Calculated properties

Within r²SCAN, HfV2Ga4 [I4/mmm] is found to have a max. phonon frequency of 314 cm-1, a phonon band centre of 185 cm-1, a Debye temperature from the mean phonon frequency of 355 K, a maximum phonon gap width Δω$_{max}$ of 0 cm-1, a zero-point energy of 34.4 meV atom⁻¹ and a specific heat at constant volume at 298 K of 0.290 kJ/(kg K). When it is measured, the Debye temperature is 419 K (calorimetric, low-temperature heat capacity). Within r²SCAN, Sr2Cu(BO3)2 [P21/c] is found to have a max. phonon frequency of 1383 cm-1, a highest Γ-point LO phonon wavenumber of 1383 cm-1, a phonon band centre of 466 cm-1, a Debye temperature from the mean phonon frequency of 895 K, a maximum phonon gap width Δω$_{max}$ of 238 cm-1 and a zero-point energy of 86.7 meV atom⁻¹. Bi$_2$NdO$_4$Cl [P4/mmm, #123] was studied in r²SCAN, where its max. phonon frequency equals 564 cm-1, its phonon band centre equals 251 cm-1, its Debye temperature from the mean phonon frequency equals 482 K, its maximum phonon gap width Δω$_{max}$ equals 0 cm-1, its zero-point energy equals 46.7 meV atom⁻¹ and its specific heat at constant volume at 298 K equals 0.259 kJ/(kg K). CrTbO$_4$ [I4$_1$22, #98] was studied in r2SCAN+U, where its max. phonon frequency equals 942 cm-1, its phonon band centre equals 372 cm-1, its Debye temperature from the mean phonon frequency equals 713 K, its maximum phonon gap width Δω$_{max}$ equals 258 cm-1, its zero-point energy equals 69.1 meV atom⁻¹ and its specific heat at constant volume at 298 K equals 0.410 kJ/(kg K). Within r2SCAN+U, CrZnF$_6$ [R$\bar{3}$, #148] is found to have a max. phonon frequency of 717 cm-1, a highest Γ-point LO phonon wavenumber of 702 cm-1, a phonon band centre of 299 cm-1, a Debye temperature from the mean phonon frequency of 575 K, a maximum phonon gap width Δω$_{max}$ of 9 cm-1 and a zero-point energy of 55.7 meV atom⁻¹. Ti$_2$MnSr$_3$O$_9$ [P$\bar{3}$m1, #164] was studied in r2SCAN+U, where its max. phonon frequency equals 834 cm-1, its highest Γ-point LO phonon wavenumber equals 833 cm-1, its phonon band centre equals 332 cm-1, its Debye temperature from the mean phonon frequency equals 638 K, its maximum phonon gap width Δω$_{max}$ equals 182 cm-1 and its zero-point energy equals 61.8 meV atom⁻¹. Within r2SCAN+U, MnCoP$_2$O$_7$ [P1, #1] is found to have a max. phonon frequency of 1219 cm-1, a highest Γ-point LO phonon wavenumber of 1208 cm-1, a phonon band centre of 479 cm-1, a Debye temperature from the mean phonon frequency of 920 K, a maximum phonon gap width Δω$_{max}$ of 207 cm-1 and a zero-point energy of 89.2 meV atom⁻¹. Ag3BiCd2O6 [C2/m] was studied in r²SCAN (remark: may be too low, without LO-TO splitting), where its max. phonon frequency equals 613 cm-1. Ag3VF8 [C222] was studied in r²SCAN (remark: has imaginary modes; may be too low, without LO-TO splitting), where its max. phonon frequency equals 656 cm-1. Within r²SCAN, TaInBa$_4$O$_8$ [Cmmm, #65] is found to have a max. phonon frequency of 790 cm-1, a phonon band centre of 258 cm-1, a Debye temperature from the mean phonon frequency of 495 K, a maximum phonon gap width Δω$_{max}$ of 74 cm-1, a zero-point energy of 48.0 meV atom⁻¹ and a specific heat at constant volume at 298 K of 0.306 kJ/(kg K). Within r2SCAN+rVV10, AgNa$_2$Sb [Cmcm, #63] is found to have a max. phonon frequency of 218 cm-1, a highest Γ-point LO phonon wavenumber of 218 cm-1, a phonon band centre of 115 cm-1, a Debye temperature from the mean phonon frequency of 220 K, a maximum phonon gap width Δω$_{max}$ of 0 cm-1 and a zero-point energy of 21.3 meV atom⁻¹. BaGa2O4 [P63] was studied in r²SCAN, where its max. phonon frequency equals 804 cm-1, its phonon band centre equals 332 cm-1, its Debye temperature from the mean phonon frequency equals 637 K, its maximum phonon gap width Δω$_{max}$ equals 82 cm-1, its zero-point energy equals 61.7 meV atom⁻¹ and its specific heat at constant volume at 298 K equals 0.400 kJ/(kg K). EuLi$_2$SiO$_4$ [P3$_1$21, #152] was studied in r²SCAN (remark: may be too low, without LO-TO splitting), where its max. phonon frequency equals 949 cm-1. N$_2$H$_8$S$_2$O$_8$ [P2$_1$/c, #14] was studied in r2SCAN+rVV10, where its max. phonon frequency equals 3464 cm-1, its highest Γ-point LO phonon wavenumber equals 3464 cm-1, its phonon band centre equals 1023 cm-1, its Debye temperature from the mean phonon frequency equals 1963 K, its maximum phonon gap width Δω$_{max}$ equals 1545 cm-1 and its zero-point energy equals 190.3 meV atom⁻¹. Within r²SCAN, AlCuGeS$_4$ [I$\bar{4}$, #82] is found to have a max. phonon frequency of 468 cm-1, a highest Γ-point LO phonon wavenumber of 468 cm-1, a phonon band centre of 246 cm-1, a Debye temperature from the mean phonon frequency of 471 K, a maximum phonon gap width Δω$_{max}$ of 37 cm-1 and a zero-point energy of 45.7 meV atom⁻¹. thiospinel CuIr2S4 [Fd-3m] was studied in r²SCAN, where its max. phonon frequency equals 406 cm-1, its phonon band centre equals 232 cm-1, its Debye temperature from the mean phonon frequency equals 445 K, its maximum phonon gap width Δω$_{max}$ equals 106 cm-1, its zero-point energy equals 43.2 meV atom⁻¹ and its specific heat at constant volume at 298 K equals 0.269 kJ/(kg K). Within r2SCAN+U, FeSbO$_4$ [Cmmm, #65] is found to have a max. phonon frequency of 790 cm-1, a highest Γ-point LO phonon wavenumber of 765 cm-1, a phonon band centre of 392 cm-1, a Debye temperature from the mean phonon frequency of 753 K, a maximum phonon gap width Δω$_{max}$ of 0 cm-1 and a zero-point energy of 73.0 meV atom⁻¹. Within r²SCAN, Sr5Ag2O8 [I4/mmm] is found to have a max. phonon frequency of 612 cm-1, a highest Γ-point LO phonon wavenumber of 601 cm-1, a phonon band centre of 266 cm-1, a Debye temperature from the mean phonon frequency of 511 K, a maximum phonon gap width Δω$_{max}$ of 0 cm-1 and a zero-point energy of 49.5 meV atom⁻¹. Within r2SCAN+U, MnP$_4$O$_{11}$ [P2$_1$/c, #14] is found to have a max. phonon frequency of 1407 cm-1, a highest Γ-point LO phonon wavenumber of 1400 cm-1, a phonon band centre of 534 cm-1, a Debye temperature from the mean phonon frequency of 1025 K, a maximum phonon gap width Δω$_{max}$ of 128 cm-1 and a zero-point energy of 99.4 meV atom⁻¹. ordered Cd$_{0.5}$Zn$_{0.5}$O [Pna2$_1$, #33] was studied in r²SCAN, where its max. phonon frequency equals 542 cm-1, its highest Γ-point LO phonon wavenumber equals 538 cm-1, its phonon band centre equals 285 cm-1, its Debye temperature from the mean phonon frequency equals 547 K, its maximum phonon gap width Δω$_{max}$ equals 103 cm-1 and its zero-point energy equals 53.0 meV atom⁻¹. Within r²SCAN, HgCuAgSiS$_4$ [I$\bar{4}$, #82] is found to have a max. phonon frequency of 517 cm-1, a highest Γ-point LO phonon wavenumber of 511 cm-1, a phonon band centre of 208 cm-1, a Debye temperature from the mean phonon frequency of 399 K, a maximum phonon gap width Δω$_{max}$ of 88 cm-1 and a zero-point energy of 38.6 meV atom⁻¹. Within r²SCAN, BaCO$_3$ [C2/c, #15] is found to have a max. phonon frequency of 1533 cm-1, a highest Γ-point LO phonon wavenumber of 1533 cm-1, a phonon band centre of 500 cm-1, a Debye temperature from the mean phonon frequency of 959 K, a maximum phonon gap width Δω$_{max}$ of 420 cm-1 and a zero-point energy of 92.9 meV atom⁻¹. La$_3$Si$_2$O$_8$F [C2/c, #15] was studied in r²SCAN, where its max. phonon frequency equals 1019 cm-1, its highest Γ-point LO phonon wavenumber equals 1019 cm-1, its phonon band centre equals 391 cm-1, its Debye temperature from the mean phonon frequency equals 750 K, its maximum phonon gap width Δω$_{max}$ equals 244 cm-1 and its zero-point energy equals 72.7 meV atom⁻¹. Within r2SCAN+rVV10, RbLaS2 [R-3m] is found to have a max. phonon frequency of 286 cm-1, a highest Γ-point LO phonon wavenumber of 286 cm-1, a phonon band centre of 146 cm-1, a Debye temperature from the mean phonon frequency of 280 K, a maximum phonon gap width Δω$_{max}$ of 21 cm-1 and a zero-point energy of 27.2 meV atom⁻¹. Mn$_3$Cs$_4$Cl$_{10}$ [I4/mmm, #139] was studied in r2SCAN+U+rVV10, where its max. phonon frequency equals 283 cm-1, its highest Γ-point LO phonon wavenumber equals 265 cm-1, its phonon band centre equals 125 cm-1, its Debye temperature from the mean phonon frequency equals 240 K, its maximum phonon gap width Δω$_{max}$ equals 0 cm-1 and its zero-point energy equals 23.3 meV atom⁻¹. Within r²SCAN, ordered In$_{0.5}$Al$_{0.5}$N [Pmc2$_1$, #26] is found to have a max. phonon frequency of 804 cm-1, a highest Γ-point LO phonon wavenumber of 804 cm-1, a phonon band centre of 428 cm-1, a Debye temperature from the mean phonon frequency of 820 K, a maximum phonon gap width Δω$_{max}$ of 56 cm-1 and a zero-point energy of 79.5 meV atom⁻¹. Within r²SCAN, Cu$_4$Gd$_4$Rb$_2$S$_9$ [C2/m, #12] is found to have a max. phonon frequency of 334 cm-1, a highest Γ-point LO phonon wavenumber of 331 cm-1, a phonon band centre of 164 cm-1, a Debye temperature from the mean phonon frequency of 315 K, a maximum phonon gap width Δω$_{max}$ of 27 cm-1 and a zero-point energy of 30.5 meV atom⁻¹. Within r²SCAN, KH3Cl4 [R-3c] is found to have a max. phonon frequency of 2319 cm-1, a phonon band centre of 473 cm-1, a Debye temperature from the mean phonon frequency of 908 K, a maximum phonon gap width Δω$_{max}$ of 1423 cm-1, a zero-point energy of 88.0 meV atom⁻¹ and a specific heat at constant volume at 298 K of 0.812 kJ/(kg K). Pu$_2$C$_3$N$_6$ [C2/m, #12] was studied in r²SCAN, where its max. phonon frequency equals 2202 cm-1, its highest Γ-point LO phonon wavenumber equals 2202 cm-1, its phonon band centre equals 552 cm-1, its Debye temperature from the mean phonon frequency equals 1060 K, its maximum phonon gap width Δω$_{max}$ equals 645 cm-1 and its zero-point energy equals 102.7 meV atom⁻¹. Within r²SCAN, Y$_7$LuO$_{12}$ [I2$_1$2$_1$2$_1$, #24] is found to have a max. phonon frequency of 622 cm-1, a highest Γ-point LO phonon wavenumber of 622 cm-1, a phonon band centre of 320 cm-1, a Debye temperature from the mean phonon frequency of 613 K, a maximum phonon gap width Δω$_{max}$ of 28 cm-1 and a zero-point energy of 59.4 meV atom⁻¹. Within r²SCAN, Y3InS6 [Pnnm] is found to have a max. phonon frequency of 399 cm-1, a highest Γ-point LO phonon wavenumber of 399 cm-1, a phonon band centre of 196 cm-1, a Debye temperature from the mean phonon frequency of 376 K, a maximum phonon gap width Δω$_{max}$ of 21 cm-1 and a zero-point energy of 36.4 meV atom⁻¹. Within r2SCAN+rVV10, Cd4Te2SeS [I-42m] is found to have a max. phonon frequency of 270 cm-1, a highest Γ-point LO phonon wavenumber of 270 cm-1, a phonon band centre of 123 cm-1, a Debye temperature from the mean phonon frequency of 236 K, a maximum phonon gap width Δω$_{max}$ of 69 cm-1 and a zero-point energy of 22.9 meV atom⁻¹.